Computed values

Er₄Zr₃O₁₂ (erbium zirconium oxide) (No. 2), antisite oxygen on the zirconium sublattice by r2SCAN, against HSE06's band edges (remark: 4f levels left out) -> defect's donor level, below the conduction-band bottom 4.50 eV, defect's acceptor level, above the valence-band top 1.34 eV, defect's deepest level, from the nearer band edge 2.71 eV
half-Heusler hafnium nickel stannide(110) (No. 216), non-spin-polarized by r2SCAN meta-GGA -> surface energy 2.1 J/m²
β-GaSe (P63/mmc) by optB88-vdW -> energy of formation -0.6 eV per atom [expt.: GaSe (phase not stated): formation enthalpy = -161.2 kJ/mol]
Er₂SbI₂ (No. 164) by r2SCAN+D4 -> shear modulus 14 GPa, Young's modulus 35 GPa
wurtzite-stannite CZGeS by r2SCAN meta-GGA -> density 4.41 g/cm³, energy above competing phases 6 meV/atom, cohesive energy 3.68 eV/atom [expt.: density = 4.35 g/cm³ (orthorhombic wurtz-stannite, calculated from X-ray cell)]
NdPt₃Al₂ intermetallic (No. 191), (202̄1) facet by r2SCAN meta-GGA -> surface energy 1.5 J/m²
Mn₂Ti₃O₈ (manganese titanium oxide) (No. 12) by r2SCAN+U+rVV10 -> shear modulus 41 GPa, Young's modulus 114 GPa
Ba₂SnS₄ (barium tin sulfide) (No. 14) by r2SCAN+U ΔSCF, scaled to measurement -> estimated energy of Ce³⁺'s lowest 4f-5d absorption 2.87 eV
BaMg₂O₃ (barium magnesium oxide) (No. 164) by an optimally tuned hybrid (PBE-based, with a spin-orbit correction) -> calculated excess of the least direct gap over the band gap, by the optimally tuned hybrid 0.35 eV
Hf₅BN₄ (No. 87), dilute Nb dopant by r2SCAN meta-GGA -> heat of solution of Nb 0.68 eV, heat of solution of Nb at saturation 1.00 eV, change of volume by one atom of Nb -2.3 Å³
SrMg₉Ag₃ intermetallic (No. 12), (041) facet by r2SCAN meta-GGA -> surface energy 0.8 J/m²
K₃GaV₂O₈ (potassium gallium vanadium oxide) (No. 164) by r2SCAN+rVV10 -> net moment 0.0 μB per atom
NaGdCoWO6 (P21) by r2SCAN meta-GGA -> volume 12 Å³ per atom
NbRu₂Pt intermetallic (No. 123) by r2SCAN+rVV10 -> volume 15 Å³ per atom
Ba₂₄Bi₁₅O₆₀(NO₄) (No. 160) by r2SCAN meta-GGA -> energy of formation -1.9 eV per atom
Hf₂Ni₃Si (hafnium nickel silicide) (No. 166), (202̄5) facet, non-spin-polarized by r2SCAN meta-GGA -> work function 3.9 eV
LiSmS2 (I41/amd), (100) surface by r2SCAN meta-GGA -> surface energy 0.5 J/m²
Ca2Pd3Ge (R-3m), neutral Pd vacancy, Pd-rich by r2SCAN meta-GGA -> defect formation energy 1.8 eV
Ba3YO4 (C2/m) by r2SCAN meta-GGA -> volume 19 Å³ per atom
Y₂TiN₃ (yttrium titanium nitride) (No. 71) by DFT (PBEsol) -> bulk modulus 199 GPa
TmCoGe₂ (thulium cobalt germanide) (No. 63), (131) facet by RPBE -> adsorption energy of H by RPBE -0.15 eV, adsorption energy of S by RPBE -1.55 eV, adsorption energy of H less that of S by RPBE 1.39 eV
Gd₆Ni₁₂Ga₄H (gadolinium nickel gallium hydride) (No. 229) by r2SCAN meta-GGA -> largest atomic moment 7.02 μB, magnetisation 0.00 T, size of the spin polarisation at Fermi level 0.00 %, lead of parallel spins over the best other order -8.5 meV per magnetic atom
Mn₆AlGe (manganese aluminum germanide) (No. 12) by r2SCAN+rVV10 -> shear modulus 87 GPa, Young's modulus 211 GPa
In3GaP4 (P-43m) by r2SCAN meta-GGA -> calculated band gap 1.2 eV [expt.: In0.75Ga0.25P (P63mc): band gap = 1.6 eV (nanostructure, 10 K, photoluminescence assigned to band-to-band emission)]